Computed values

DFT-r2SCAN predicts that MgPt2Ag [P4/mmm] has a cell volume per atom of 16 Å³ per atom. DFT-r2SCAN gives Ni3Ge [No. 194] a cell volume per atom of 11 Å³ per atom. DFT-r2SCAN predicts that K4SnO3 [No. 61] has a cell volume per atom of 21 Å³ per atom. DFT-r2SCAN predicts that La3Pt13B2 [No. 191] has a cell volume per atom of 17 Å³ per atom. r²SCAN+rVV10 gives C14H12ClCoN11 [No. 4] a cell volume per atom of 10 Å³ per atom. DFT-r2SCAN gives Y2ScMg3 [No. 123] a cell volume per atom of 26 Å³ per atom. DFT-r2SCAN gives Co4Ga3Al [P4/mmm] a cell volume per atom of 12 Å³ per atom. r²SCAN+rVV10 predicts that SbNSe [No. 14] has a cell volume per atom of 32 Å³ per atom. DFT-r2SCAN gives Hf3Cu2In3 [No. 189] a cell volume per atom of 19 Å³ per atom. DFT-r2SCAN gives V2CuSb3 [No. 115] a cell volume per atom of 18 Å³ per atom. r²SCAN+U predicts that LuCu3Fe4O12 [No. 204] has a cell volume per atom of 10 Å³ per atom. Experimentally, it has a volume of 9.74 Å³/atom (300 K, diffraction). DFT-r2SCAN gives PuReB4 [Pbam] a cell volume per atom of 10 Å³ per atom.